First-principles data

| Compound | Symmetry | Case | experimental value | Theory | Remark | Result |
|---|---|---|---|---|---|---|
| 1T-TiTe2 | - | - | volume = 26.76 Å³/atom (diffraction) | r²SCAN+D4 | - | volume 28 A^3/atom |
| Na4Mg5Se5Cl4 | Pmn2_1, #31 | - | - | DFT (r2SCAN) | - | ε_inf 3.23; lowest Γ-point optical vibrational wavenumber 7 cm⁻¹; highest zone-centre vibrational frequency including the LO shift 351 cm⁻¹ |
| YCr2Ga | Fm-3m, #225 | - | - | r²SCAN+rVV10 | - | theoretical density 6.05 g/cm³; decomposition energy (negative if stable) 204 meV/atom; cohesive energy of the solid 3.90 eV per atom |
| Rb3OBr | Pm-3m | - | - | r²SCAN+rVV10 with independent particles and r²SCAN+rVV10's gap | - | high-frequency dielectric constant ε∞ in the independent-particle approximation 3.03; variation of the optical absorption onset with polarisation 0.00 eV |
| Rb2WO4 | Fddd, #70 | - | - | r²SCAN, of the electrons alone, at long wavelengths | - | real part of the refractive index 1.554; double refraction 0.016 |
| Pr2CuTl | Fm-3m | - | - | DFT (r2SCAN) | - | lowest Γ-point optical vibrational wavenumber 41 cm⁻¹; frequency of the highest optical mode at q = 0 neglecting LO–TO splitting 114 cm⁻¹ |
| BS2 | Cm, #8 | - | - | r²SCAN with independent particles and HSE06's gap, at 589 nm | - | refractive-index anisotropy Δn at 589 nm (when below the direct energy gap) 0.756; n at 589 nm (for ħω < direct Eg) 2.12 |
| Tl2CdSnTe4 | I-42m, #121 | - | - | hybrid DFT (HSE06) | - | calculated E_gap 0.8 eV |
| Zn4SbPI2 | I-4 | gap: G0W0, wavelength: 1550, thickness: 500 | - | r²SCAN+rVV10 with independent particles and G0W0's gap, at long wavelengths | - | long-wavelength refractive index (IPA) 2.58; long-wavelength birefringence in the independent-particle approximation 0.023 |
| Y8C6I9 | C2/m, #12 | - | - | r²SCAN+rVV10 | - | plasma frequency ratio (largest/intermediate) 5.2 |
| NaSnAs | P6_3mc, #186 | - | - | r²SCAN+rVV10 with independent particles and r²SCAN+rVV10's gap, at long wavelengths | - | long-wavelength birefringence in the independent-particle approximation 0.342; long-wavelength refractive index (IPA) 3.33 |
| Nd2SbTe3 | Pccm, #49 | - | - | r²SCAN+rVV10, from the Fermi surface | - | mean free-carrier plasma frequency ωpl 4.59 eV |
| PbAc2Th2O6 | I4/mmm, #139 | - | - | DFT (PBEsol) | - | total magnetic moment per atom 0.0 μB per atom |
| NaLaO2 | P4/nmm, #129 | - | - | DFT (r2SCAN) | - | static relative permittivity 8 |
| RbNaTe | Pnma, #62 | - | - | the Wannier-Mott model (on r²SCAN's masses and permittivity) | - | a_exc (Wannier-Mott) 12.1 Å; Wannier-Mott exciton binding energy 0.147 eV |
| KAuHg2H2 | Immm | - | - | r²SCAN+rVV10 with independent particles and r²SCAN+rVV10's gap, where absorption reaches 1 per μm | by direct transitions alone, 0.62 eV above the indirect gap | optical absorption edge taken at α = 1 μm⁻¹ 1.31 eV |
| AlTaO4 | C2/m, #12 | - | AlTaO4 (alumotantite, Pbcn): density = 7.47 g/cm³ | DFT (r2SCAN) | - | theoretical density 6.41 g/cm³; decomposition energy (negative if stable) 7 meV/atom; cohesive energy of the solid 7.02 eV per atom |
| Ca3Sb2Te2S4 | R-3m, #166 | - | - | r²SCAN+rVV10 | - | mean relative spectral width of the phonon modes at 300 K from Boltzmann transport theory at the r²SCAN level 2.1 %; cutoff MFP giving half of the total lattice thermal conductivity at 300 K by the BTE with the r2SCAN meta-GGA 21.0 nm; isotopically pure average lattice thermal conductivity at 300 K (r2SCAN, BTE) 2.41 W/m-K |
| KLiBr2 | Fd-3m | - | - | G0W0@r²SCAN, before the exciton | - | one-shot GW bandgap before subtracting the exciton binding energy 7.30 eV |
| Sc2CuGa | Fm-3m, #225 | - | - | DFT (r2SCAN) | - | heat of formation -0.5 eV per atom |
| NaNb2O4Br3 | Cmm2, #35 | gap: HSE06, wavelength: 589, thickness: 500 | - | r²SCAN+rVV10 | - | calculated EP at the smallest direct gap 0.02 eV |
| BaSr2Cd3Sb4 | I-42d, #122 | - | - | r²SCAN+rVV10 | - | volume 30 A^3/atom |
| TaOCl2 | C2/m, #12 | - | - | derived from perturbation theory for the dielectric response (r²SCAN) | - | highest principal index of refraction 2.39; largest principal Born effective charge of Ta 9.15 e |
| GeO2 | P-31m, #162 | - | GeO2 (rutile, P42/mnm): band gap = 4.68 eV (10 K, optical absorption) | hybrid DFT (HSE06) | - | calculated E_gap 5.5 eV |
| Cd2P2Se6 | R-3, #148 | - | band gap = 2.29 eV | TASK | - | calculated E_gap 2.4 eV |
| KICl2 | P6_3/mmc, #194 | gap: HSE06, wavelength: 589, thickness: 500 | - | an independent-particle absorption spectrum (PBE, shifted to HSE06's gap) | - | calculated absorption onset offset E_onset − Eg 1.43 eV; variation of the optical absorption onset with polarisation 0.95 eV; optical absorption coefficient α at 589 nm 0.00 per μm; maximum theoretical power conversion efficiency (PCE) of a solar absorber layer 500 nm thick 0.5 % |
| HI | Cmc2_1, #36 | - | - | hybrid DFT (HSE06) | - | calculated E_gap 4.3 eV |
| CuTaN2 | P2_1/m, #11 | - | CuTaN2 (R-3m): volume = 12.38 Å³/atom (293 K, diffraction) | DFT (r2SCAN) | - | volume 12 A^3/atom |
| pyrite-type SnO2 | Pa-3, #205 | - | - | DFT (r2SCAN) | - | lowest optical phonon frequency 110 cm⁻¹; Reststrahlen band width (Re ε < 0) within 30–330 cm⁻¹ 77 cm⁻¹ |
| A15 Ta3Si | Pm-3n, #223 | - | - | DFT (r2SCAN) | - | volume 17 A^3/atom |
| Pt2In3 | P-3m1, #164 | - | - | DFT (r2SCAN) | - | flat-surface absorptance averaged over the solar spectrum 43 %; negative of the ratio of the real to the imaginary part of the permittivity at 532 nm 0.09; spectral reflectance at 532 nm 54 %; luminous transmittance in daylight (10 nm film) 20 %; difference in reflectivity between polarization directions at a wavelength of 532 nm 1 points; plasma frequency anisotropy ωp,mid/ωp,max along the principal axes 1 |
| NaBaV3O9 | P-6c2 | - | - | r²SCAN+rVV10 | - | heat of formation -2.7 eV per atom |